SrScPt2Zn(100) surface in I-4m2, tetragonal, slab thickness = 10.4 Å | HSE12s (remark: doubtful: it includes the strain energy of another functional's geometry) | specific surface energy 1.03 J/m²
Ru7Rh5 in P3m1, trigonal, Fe on the Rh site (Fe_Rh) (site 4 of 5), 20% Fe substitution | DFT-HSE06 | maximum spin magnetic moment on a single atom 3.499 μB
PdTeO3 in P21/m, monoclinic, two-dimensional crystal, 2 ML | mTASK | E_vac − E_CBM 2.78 eV
LiO (lithium peroxide) in P-6m2, hexagonal | optB88-vdW | volume per atom 8.3 A^3/atom [experiment: LiO (P63/mmc): volume 8.37 Å³/atom (diffraction)]
NaIrS2 in P-3m1, (11-20) surface, 7.3 Å film | PET-OMat-S+D3(BJ) (machine-learned potential) | specific surface energy 1.44 J/m²
TiV(001) surface in P4/nmm, tetragonal, slab thickness = 6.4 Å | DFT-HSE06 | calculated bandgap energy 0.00 eV
VMo3(110) surface in Fm-3m, cubic, slab thickness = 4.4 Å | DFT-r2SCAN | work function Φ 4.53 eV
ScHfMo4 in F-43m, cubic, Nb on the Mo site (Nb_Mo), 1 in every 16 substituted | DFT-PBEsol | density of states within about 0.4 eV of the Fermi energy 0.857 states/eV per atom